r²SCAN gives the (0001) face of Hf₅Sn₃ (P6₃/mcm) a r2SCAN energy change on adsorption of CH₄ without dissociation of -0.31 eV. r²SCAN gives Li₄WO₅ (I4) a computed smallest direct band-gap energy Eg,dir of 3.81 eV. Experiment gives Li4WO5 (P-1) a band gap of 4.12 eV (powder, UV-Vis diffuse reflectance).